FeCu2Ga4 (I4/mmm) was studied in DFT-PBEsol, where its cell volume per atom equals 13.7 Å³ per atom. Cd5ZnSSe5 (R3) ((0001) biaxial strain, ε = -0.5%) was studied in hybrid DFT (HSE06), where its lowest Γ-point phonon frequency excluding acoustic modes (imaginary reported as negative) equals 39.33 cm⁻¹. lithium caesium sulphate (CsLiSO4) (F-43m) was studied in DFT-PBEsol, where its me* equals 0.58 m_e. Within PET-MAD-S 1.6 (machine-learned potential), LaLuO3 (P-6m2) (remark: without LO-TO splitting) is found to have a highest Γ-point phonon frequency of 639 cm⁻¹. Within hybrid DFT (HSE06), Ca2CuO2Br (R-3m) (lattice fixed to that of Ca2CuO2Cl) is found to have a theoretical bandgap of 4.26 eV. Within DFT (r2SCAN), Be2C3 (Pnnm) (+1.2% uniaxial strain along [010]) is found to have a longest Be bond length in the first coordination shell of 2.364 Å and a mean strain normal to the load axis of -0.245 %. Within hybrid DFT (HSE06), C54 titanium digermanide (Fddd) is found to have a cell volume per atom of 15.6 Å³ per atom. In the lab, it shows a volume of 15.97 Å³/atom (diffraction). W2Zr2S7Se (P3m1) was studied in DFT (LDA), where its theoretical bandgap equals 0.00 eV. Ga4Te5Se (Cm) was studied in DFT (r2SCAN) (remark: doubtful: it includes the strain energy of another functional's geometry), where its formation enthalpy equals -0.35 eV/atom. Within rev-vdW-DF2, Hf2SnS2Se4 (P3m1) (under uniaxial strain of +2% in the [11-20] direction) is found to have a theoretical bandgap of 0.28 eV. Zr5MoN6 (P-6m2) was studied in SevenNet-l3i5 (machine-learned potential), where its cell volume per atom equals 11.9 Å³ per atom. Within DFT-PBEsol, rock salt barium monotelluride is found to have a theoretical Eg (direct) of 1.789 eV.